Calculated properties

orthorhombic FeAl in Imma, (001)-oriented surface, 4.1 Å slab | r²SCAN | calculated bandgap 0.00 eV [experiment: bulk FeAl (Pm-3m): band gap 0 eV (metallic, no gap)]
CrPt5 in P4/mmm, (101) surface, 10.6 Å film | r²SCAN+rVV10 | WF 5.15 eV
orthorhombic NbWMoCo5 in Amm2, neutral vacancy on the W sublattice, 32-atom host supercell, chemical potentials taken from the elemental phases | PBEsol | formation enthalpy 3.15 eV
tetragonal W3Mo4 in I4/mmm | r²SCAN | lattice constant a 3.157 angstrom | lattice parameter c 22.12 angstrom